First-principles data

titanium vanadium tin sulfide (TiVSn2S8) (space group C2/m, #12) by HISS → largest spin moment on one atom 1.061 μB
calcium titanium platinum silicide (Ca2TiPt3Si4) (space group P-4m2, #115), neutral Si vacancy (site 2 of 3), 40 atoms per supercell by DFT-r2SCAN → density of states within about 0.4 eV of the Fermi level 0.477 states/eV per atom
Pt8Cu intermetallic (space group I4/mmm, #139), Ni replacing Pt (next to 2 Cu and 10 Pt), dopant: Ni, 6.25% by DFT-PBEsol → density of states within about 0.4 eV of the Fermi level 1.349 states/eV per atom, spin polarisation near the Fermi level -5.31 %, net spin moment of the cell 0.840 μB, largest spin moment on one atom 0.479 μB
Nb3Cr intermetallic (space group Fm-3m, #225), (1 1 0)-oriented surface, 9.0 Å thick by SOGGA → calculated band gap 0.00 eV
titanium tungsten carbide (Ti4W4C5) (space group R3m, #160), B replacing C (site 2 of 3), site fraction 1/10 by DFT-HSE06 → substitution energy 0.28 eV
Zr8In2C3N3 (space group P-3m1), neutral Zr vacancy (next to 6 N), 48-atom cell by HISS → density of states within about 0.4 eV of the Fermi level 0.243 states/eV per atom
hafnium cobalt silicide (HfCoSi3) (space group Cmmm, #65), (1 0 0)-oriented surface, 7.6 Å thick by r²SCAN+rVV10 → surface energy 2.16 J/m²
NbSe2Cl2 (space group P-1, #2), nanosheet, 1L by HSE12s → calculated smallest direct gap 2.139 eV
barium iron rhodium arsenide (BaFeRhAs2) (space group I-4m2, #119), neutral Fe vacancy, 25-atom simulation cell, with respect to the elemental phases by MS-B86bl (remark: doubtful: it includes the strain energy of another functional's geometry) → formation energy 0.57 eV
magnesium tantalum oxide (MgTa2O6) (space group C2/m, #12) by G0W0+BSE → binding energy of the lowest direct exciton 1.468 eV, energy of the lowest bright exciton 5.268 eV, refractive index at 589 nm with excitons 1.988; vs measured: MgTa2O6 (P42/mnm): refractive index 2.18 (along c, direct focusing in a polarizing microscope)
Al3PAsSb (space group P3m1, #156) by TM → calculated widest gap near the Fermi level 0.497 eV, calculated gap between filled and empty levels 0.497 eV
monoclinic NbAlO4 (space group C2/m, #12), P replacing O (site 1 of 4), site fraction 1/32 by DFT-HSE06 → lattice constant a 12.44 Å, lattice constant b 3.756 Å, lattice constant c 6.467 Å, mean distance from the doped site to its 2 nearest neighbours 2.271 Å, change in volume per atom 2.497 %
barium lutetium tantalum oxide (Ba2LuTaO6) (space group Fm-3m, #225) by DFT-r2SCAN → calculated widest gap near the Fermi level 3.966 eV, calculated gap between filled and empty levels 3.966 eV
Cu2LaSb2S2O4 (space group I4/mmm, #139), neutral Cu vacancy, 44-atom simulation cell, with respect to the elemental phases by r²SCAN+D3(BJ) → formation energy 1.12 eV
niobium vanadium carbide (Nb3V3C4) (space group Amm2, #38) by LAK → density of states within about 0.4 eV of the Fermi level 0.490 states/eV per atom, energy of mixing from Nb3C2 and V3C2 in the P4/mbm structure 154.8 meV/atom
TiTa2W4 (space group C2/m) by DFT-PBEsol → lowest optical phonon at the zone centre (negative if imaginary) 110.1 cm⁻¹
Fe8Al3 intermetallic (space group R-3m, #166), (10-11)-oriented surface, 10.3 Å thick by DFT-PBEsol → magnetic moment 1.57 μB per atom
platinum tantalum selenide (PtTa2Se6), neutral antisite Pt on the Se sublattice (site 2 of 3) in a sheet, 27 atoms per supercell by DFT-PBEsol (remark: doubtful) → work function 4.81 eV
RbHS (space group R3m), (11-20) surface, 12.9 Å film by DFT-HSE06 → calculated band gap 3.90 eV
Ca5In2 (space group C2/c) by DFT-r2SCAN → density of states within about 0.4 eV of the Fermi level 0.568 states/eV per atom
LaZnGa3 intermetallic (space group P21/m, #11), (0 0 1)-oriented surface, 22.8 Å thick by BEEF-vdW → density of states within about 0.2 eV of the Fermi level 0.359 states/eV per atom
barium molybdenum oxide (BaMoO3) (space group P63/mmc, #194), neutral Mo self-interstitial, 40 atoms per supercell by optPBE-vdW → density of states within about 0.4 eV of the Fermi level 0.381 states/eV per atom
magnesium zinc oxide (Mg5ZnO6) (space group P-4m2, #115), P replacing O (site 1 of 3), site fraction 1/12 by DFT-r2SCAN → net spin moment of the cell 1 μB, largest spin moment on one atom 0.342 μB
Al2GaP2Sb (space group I-4m2, #119) by DFT-HSE06 → calculated widest gap near the Fermi level 1.626 eV, calculated gap between filled and empty levels 1.626 eV
Hf5CN4 (space group I4/mmm), (001) surface, 11.3 Å film by DFT-HSE06 → density of states within about 0.2 eV of the Fermi level 0.278 states/eV per atom
Zn6Mg2Cs2AsP5 (space group Fmm2, #42) by DFT-PBEsol → hole mass (harmonic mean over directions) 0.350 m_e, energy of mixing from CsMgZn3As3 and CsMgZn3P3 in the Pmm2 structure 5.843 meV/atom
manganese sulfide (MnS2), Fe replacing Mn in a sheet, dopant: Fe, 25% by DFT-r2SCAN → net spin moment of the cell 10.92 μB, largest spin moment on one atom 3.047 μB
Ga8P2As3Sb3 (space group Pm, #6), Sn replacing Ga (site 1 of 8), site fraction 1/16 by DFT-PBEsol → substitution energy 0.93 eV
ZrGa2Al intermetallic (space group I-4m2, #119) by DFT-PBEsol → lowest optical phonon at the zone centre (negative if imaginary) 68.63 cm⁻¹
LaNi4Cu intermetallic (space group F-43m, #216), Cd replacing Cu, site fraction 1/4 by DFT-r2SCAN → density of states within about 0.4 eV of the Fermi level 0.958 states/eV per atom
cobalt nickel germanide (CoNi5Ge2) (space group Pbam, #55), Zn replacing Ge, site fraction 1/8 by AM05 (remark: doubtful: it includes the strain energy of another functional's geometry) → substitution energy 1.03 eV
indium titanium oxide (In2TiO5) (space group Cmcm, #63), neutral Ti self-interstitial, 32 atoms per supercell by DFT-r2SCAN → calculated widest gap near the Fermi level 1.607 eV, calculated gap between filled and empty levels 0.244 eV